First-principles data

Crystal, Symmetry, Case, Method, Remark, Result, lab value
B27 titanium monosilicide, -, +3.6% shear deformation between [010] and [100], GGA-PBE, -, electronic DOS in a window of about ±0.2 eV centered on the Fermi energy 0.318 states/eV per atom; total energy per atom referenced to zero strain 8.856 meV per atom; shearing stress (τ) 5.265 GPa, -
MgCd₃ZnTe₅, "Cm, No. 8", -, HSE06@PBE, -, calculated band gap E_g 1.9 eV, -
AlB₂As₃, "R32, No. 155", -, GGA-PBEsol, -, calculated band gap E_g 0.0 eV, -
PdNiSi, "P6₃/mmc, No. 194", -, PET-OMat-S (machine-learned potential), -, lowest optical phonon frequency at Γ (imaginary shown as negative) -103.4 cm^-1, -
CuFe, "P6̄m2, No. 187", ε_biax = -1% in the (101̄0) plane, r²SCAN, -, calculated band gap E_g 0.0 eV, -
In₆PtGe₂O₉, "Fm3̄m, No. 225", -, GGA-PBE, -, average volume per atom 15 Å3/atom, "volume 14.14 Å³/atom (293 K, diffraction)"
Ba₅Bi₃, "P6₃/mcm, No. 193", -1% uniaxial deformation along [11̄00], PET-OMat-S (machine-learned potential), -, total energy per atom referenced to zero strain 0.657 meV per atom; longitudinal stress in uniaxial tension (+) or compression (−) -0.436 GPa, -
SnGeSi₂O₈, "Pmmm, No. 47", "+1.5% [010] uniaxial strain, lateral dimensions fixed", GGA-PBEsol, -, effective mass of electrons 0.28 m₀, -
Y2Se2Te, I-4m2, at 6 GPa, GGA-PBEsol, -, calculated band gap E_g 0.2 eV, -
ScIn3O6, R3, -, GGA-PBEsol, -, effective mass of electrons 0.27 m₀, -
Cs2SnI6, Fm-3m, -2.25% uniaxial strain along [111], TPSS, doubtful, directionally averaged hole effective mass (harmonic mean) 0.985 m₀, -
InS, -, "sheet, -1.5% biaxial strain in its plane", GGA-PBEsol, -, electron affinity 4.3 eV, -